First-principles data

Hg2ZnTe3 (Cc) by r2SCANh -> E_form -0.4 eV/atom
CaLaCoNbO6 (Pc) by r2SCAN -> E_form -2.9 eV/atom
rutile GeO2 (P42/mnm) by r2SCAN -> E_form -1.8 eV/atom [experiment: formation enthalpy -580.1 kJ/mol (298.15 K)]
Sc5Hf3N8 (R-3m) by r2SCAN -> E_form -2.2 eV/atom
ZrSe15O32 (Cm) by HSE06+D3 -> E_form -0.8 eV/atom
V3CrIr4 (Cmmm) by r2SCAN -> E_form -0.5 eV/atom
MnFe6Ge (P-6m2) by r2SCAN -> E_form 0.1 eV/atom
Li24FeNb7O32 (R3m) by r2SCAN -> E_form -2.5 eV/atom
NaCl-type ThP by r2SCAN -> E_form -1.7 eV/atom [experiment: formation enthalpy -83.2 kcal/mol (single crystal, 298 K)]
Ba8SrAu4ZrO16 (P1) by r2SCAN -> E_form -2.2 eV/atom
Ca2Mg3Ag9 (C222) by r2SCAN -> E_form -0.2 eV/atom
KLiSe (P4/nmm) by r2SCAN+rVV10 -> E_form -1.4 eV/atom